- hexagonal ZnS: PW91 (remark: without LO-TO splitting) ω_max(Γ) 325 cm⁻¹; vs experimental value: ZnS (F-43m): highest zone-centre phonon 276.9 cm⁻¹ (inelastic neutron scattering at room temperature)